DFT results

1. potassium cadmium chloride K₂CdCl₄ (No. 12): DFT (PBEsol) unit cell dimension a 12.86 Å, length of lattice vector b 4.003 Å, c 8.194 Å, density 2.958 g/cm3, mean nearest-neighbour distance 2.753 Å, β (conventional cell) 117.8 deg
2. AsCa₂PPbSn (No. 99): DFT (r2SCAN) unit cell dimension a 4.255 Å, c 9.050 Å, density 5.189 g/cm3, mean nearest-neighbour distance 2.680 Å, shortest bond length from As to its first coordination sphere 2.644 Å, distance from arsenic to the furthest atom in its first coordination sphere 3.011 Å
3. La₂MgO₆Si (No. 148), -3.6% equibiaxial strain in (0001): hybrid DFT (HSE06) unit cell dimension a 5.195 Å, c 13.38 Å, density 6.789 g/cm3, mean nearest-neighbour distance 1.932 Å, shortest bond length from La to its first coordination sphere 2.493 Å, distance from lanthanum to the furthest atom in its first coordination sphere 2.738 Å
4. magnesium orthogermanate (No. 122), -1.5% equibiaxial strain in (001): hybrid DFT (HSE06) unit cell dimension a 6.997 Å, c 6.843 Å, density 3.672 g/cm3, mean nearest-neighbour distance 1.813 Å, shortest bond length from Ge to its first coordination sphere 1.753 Å, distance from germanium to the furthest atom in its first coordination sphere 1.753 Å [experimental value: unstrained Mg2GeO4 (olivine, Pnma): density 4.029 g/cm³ (single crystal, 298 K)]
5. SrCrF4 (I4/mcm), spins ferromagnetic: DFT (r2SCAN) unit cell dimension a 5.692 Å, c 10.88 Å, density 4.065 g/cm3, mean nearest-neighbour distance 2.057 Å [experimental value: SrCrF4 (I-4c2): density 4.11 g/cm³ (direct density measurement); SrCrF4 (I4/mcm): a = 5.673, c = 10.92 Å (diffraction)]
6. intermetallic CdAg₃ (No. 194), +0.75% equibiaxial strain in (0001): DFT (r2SCAN) unit cell dimension a 5.905 Å, c 4.793 Å, density 10.00 g/cm3, mean nearest-neighbour distance 2.933 Å, shortest bond length from Ag to its first coordination sphere 2.928 Å, distance from silver to the furthest atom in its first coordination sphere 2.977 Å
7. HfTi2N3 (C2/m), -0.5% biaxial strain in the (010) plane: DFT (r2SCAN) unit cell dimension a 9.666 Å, length of lattice vector b 4.357 Å, c 6.129 Å, density 8.566 g/cm3, mean nearest-neighbour distance 2.109 Å, shortest bond length from Ti to its first coordination sphere 2.063 Å
8. Ge₄HfNb₄Ti₂Zr (No. 38), under uniaxial strain of +1% in the [100] direction: DFT (r2SCAN) unit cell dimension a 5.443 Å, length of lattice vector b 5.396 Å, c 14.58 Å, density 7.971 g/cm3, mean nearest-neighbour distance 2.703 Å, shortest bond length from Ge to its first coordination sphere 2.687 Å
9. CCrMoSi₂Y₂ (No. 8): DFT (r2SCAN) unit cell dimension a 10.80 Å, length of lattice vector b 3.769 Å, c 7.062 Å, density 5.590 g/cm3, mean nearest-neighbour distance 2.264 Å, β (conventional cell) 125.5 deg
10. orthorhombic yttrium orthochromite: DFT (r2SCAN) (remark: not the ground state) unit cell dimension a 5.548 Å, length of lattice vector b 7.552 Å, c 5.246 Å, density 5.708 g/cm3, mean nearest-neighbour distance 2.037 Å, shortest bond length from Y to its first coordination sphere 2.230 Å [experimental value: a = 5.522, b = 7.534, c = 5.242 Å (290 K, joint Rietveld refinement of X-ray and neutron powder diffraction, on the paper's own axes), density 5.746 g/cm³ (perovskite, from unit-cell volume)]
11. cesium lithium rhodium fluoride Cs₂LiRhF₆ (No. 164): DFT (PBEsol) unit cell dimension a 6.170 Å, c 5.141 Å, density 4.798 g/cm3, mean nearest-neighbour distance 2.209 Å, shortest bond length from Rh to its first coordination sphere 1.981 Å, distance from rhodium to the furthest atom in its first coordination sphere 1.981 Å
12. Ag₂BaGeSSe₃ (No. 8), under uniaxial strain of -0.75% in the [100] direction: hybrid DFT (HSE06) unit cell dimension a 8.367 Å, length of lattice vector b 10.06 Å, c 6.482 Å, density 5.496 g/cm3, mean nearest-neighbour distance 2.510 Å, shortest bond length from Ge to its first coordination sphere 2.213 Å
13. lead(II) zirconate (No. 11), under uniaxial strain of +2.4% in the [010] direction: hybrid DFT (HSE06) unit cell dimension a 5.647 Å, length of lattice vector b 3.564 Å, c 7.076 Å, density 8.139 g/cm3, mean nearest-neighbour distance 2.105 Å, shortest bond length from Pb to its first coordination sphere 2.230 Å [experimental value: unstrained PbZrO3 (Pbam): density 8.3 g/cm³]
14. La2CuO4 (Cmce): DFT (r2SCAN) unit cell dimension a 5.312 Å, length of lattice vector b 13.12 Å, c 5.472 Å, density 7.059 g/cm3, mean nearest-neighbour distance 2.149 Å, shortest bond length from Cu to its first coordination sphere 1.911 Å [experimental value: a = 5.356 Å (X-ray powder diffraction, on the paper's own axes), density 7.03 g/cm³ (single crystal, annealed in N2)]
15. sodium lead iodide Na₂PbI₄ (No. 74): DFT (PBEsol) unit cell dimension a 9.091 Å, length of lattice vector b 12.55 Å, c 9.121 Å, density 4.854 g/cm3, mean nearest-neighbour distance 3.150 Å
16. intermetallic MnAg₆Pt₂ (No. 71), FM state: DFT (PBEsol) unit cell dimension a 4.073 Å, length of lattice vector b 8.294 Å, c 8.474 Å, density 12.67 g/cm3, mean nearest-neighbour distance 2.737 Å
17. AlB2-type chromium diboride: DFT (PBEsol) unit cell dimension a 2.953 Å, c 2.937 Å, density 5.512 g/cm3, mean nearest-neighbour distance 1.887 Å, shortest bond length from Cr to its first coordination sphere 2.250 Å, distance from chromium to the furthest atom in its first coordination sphere 2.250 Å [experimental value: a = 2.97, c = 3.07 Å (hexagonal), density 5.16 g/cm³ (AlB2 type, X-ray)]
18. silver aluminium diselenide (No. 156): hybrid DFT (HSE06) unit cell dimension a 3.720 Å, c 7.142 Å, density 5.681 g/cm3, mean nearest-neighbour distance 2.548 Å [experimental value: AgAlSe2 (chalcopyrite, I-42d): density 5.07 g/cm³ (X-ray)]
19. lead tin mercury telluride Pb₂SnHg₂Te₅ (No. 160): DFT (r2SCAN) unit cell dimension a 4.474 Å, c 54.77 Å, density 8.249 g/cm3, mean nearest-neighbour distance 3.123 Å
20. AlHgScSe₂Te₂ (No. 5): DFT (r2SCAN) unit cell dimension a 8.391 Å, length of lattice vector b 12.03 Å, c 6.054 Å, density 5.163 g/cm3, mean nearest-neighbour distance 2.546 Å, β (conventional cell) 133.8 deg
21. Ge₂Si₃ (No. 74), -1% equibiaxial strain in (010): DFT (r2SCAN) unit cell dimension a 3.869 Å, length of lattice vector b 3.928 Å, c 27.29 Å, density 3.676 g/cm3, mean nearest-neighbour distance 2.364 Å, shortest bond length from Si to its first coordination sphere 2.346 Å
22. ruthenium tetraoxide (No. 15), -1% equibiaxial strain in (001): HSE06+D3 unit cell dimension a 9.309 Å, length of lattice vector b 4.472 Å, c 8.654 Å, density 3.397 g/cm3, mean nearest-neighbour distance 1.670 Å, shortest bond length from O to its first coordination sphere 1.670 Å [experimental value: unstrained RuO4 (monoclinic, C2/c): density 3.29 g/cm³ (298 K)]
23. Pb₅S₅SeSn (No. 6): hybrid DFT (HSE06) unit cell dimension a 7.353 Å, length of lattice vector b 4.224 Å, c 10.38 Å, density 7.184 g/cm3, mean nearest-neighbour distance 2.872 Å, β (conventional cell) 90.33 deg
24. intermetallic Fr₃RbCu₄ (No. 47): DFT (r2SCAN) unit cell dimension a 4.306 Å, length of lattice vector b 6.103 Å, c 12.18 Å, density 5.234 g/cm3, mean nearest-neighbour distance 3.677 Å, shortest bond length from Cu to its first coordination sphere 3.614 Å
25. orthorhombic Cu2GeSe3 (Imm2): DFT (r2SCAN) unit cell dimension a 3.987 Å, length of lattice vector b 11.72 Å, c 5.539 Å, density 5.600 g/cm3, mean nearest-neighbour distance 2.386 Å, shortest bond length from Ge to its first coordination sphere 2.375 Å [experimental value: a = 5.589, c = 5.485 Å (298 K, on the paper's own axes), density 5.57 g/cm³]
26. potassium cobalt nickel fluoride KCoNiF₆ (No. 74): PBE+U unit cell dimension a 7.220 Å, length of lattice vector b 7.334 Å, c 10.21 Å
27. lead cadmium tin telluride PbCdSnTe₃ (No. 156), +1.2% equibiaxial strain in (0001): DFT (r2SCAN) unit cell dimension a 4.539 Å, c 10.78 Å, density 7.088 g/cm3, mean nearest-neighbour distance 3.145 Å, shortest bond length from Pb to its first coordination sphere 3.242 Å, distance from lead to the furthest atom in its first coordination sphere 3.278 Å
28. Ge₄PbSi₁₀Sn (No. 38), +0.75% equibiaxial strain in (010): DFT (r2SCAN) unit cell dimension a 8.063 Å, length of lattice vector b 7.970 Å, c 11.34 Å, density 4.089 g/cm3, mean nearest-neighbour distance 2.406 Å, shortest bond length from Pb to its first coordination sphere 2.619 Å
29. carbon dioxide (No. 180): hybrid DFT (HSE06) unit cell dimension a 4.233 Å, c 4.601 Å, density 3.071 g/cm3, mean nearest-neighbour distance 1.377 Å [experimental value: CO2 (solid, Pa-3): density 1.54 g/cm³ (194.7 K, initial density of shock-experiment sample)]
30. Nb4CoPtAl6 (P-3m1), -2.4% biaxial strain in the (0001) plane: DFT (r2SCAN) unit cell dimension a 5.032 Å, c 8.011 Å, density 7.444 g/cm3, mean nearest-neighbour distance 2.584 Å, shortest bond length from Al to its first coordination sphere 2.424 Å, distance from aluminum to the furthest atom in its first coordination sphere 3.002 Å
31. intermetallic La₃Cu (No. 62), +1.5% equibiaxial strain in (001): DFT (r2SCAN) unit cell dimension a 7.255 Å, length of lattice vector b 10.64 Å, c 6.626 Å, density 6.236 g/cm3, mean nearest-neighbour distance 2.998 Å, shortest bond length from Cu to its first coordination sphere 2.991 Å
32. orthorhombic tungstia (No. 60), at 4 GPa: hybrid DFT (HSE06) unit cell dimension a 7.291 Å, length of lattice vector b 7.620 Å, c 7.402 Å, density 7.489 g/cm3, mean nearest-neighbour distance 1.774 Å, shortest bond length from O to its first coordination sphere 1.749 Å [experimental value: WO3 (rhombic, Pbcn) at ambient pressure: density 7.16 g/cm³]